Simulation summary

With DFT-PBE, we obtain for hexagonal intermetallic ErRhSn (P-62m, no. 189) a volume of 21 Å³/atom. In the lab, it shows a volume of 20.32 Å³/atom (diffraction).